At the OFR2 level, K₂FeRuO₆ (#160) (ε_[0001] = -1%, uniaxial) shows a net spin moment of 0.16 Bohr magnetons per atom.
At the HSE06 level, AgHgPS₄ (#82) shows a calculated energy gap of 2.47 eV. In the lab, AgHgPS4 (Pc) shows a band gap of 2.63 eV (optical band gap).
According to HSE06, Zr6PdSe2 (P-62m) (at 10 GPa) has a calculated energy gap of 0.00 eV.
At the SOGGA11 level, Ni₃Au₃Ga₂ (#47) shows a ΔEf of -0.22 eV/atom.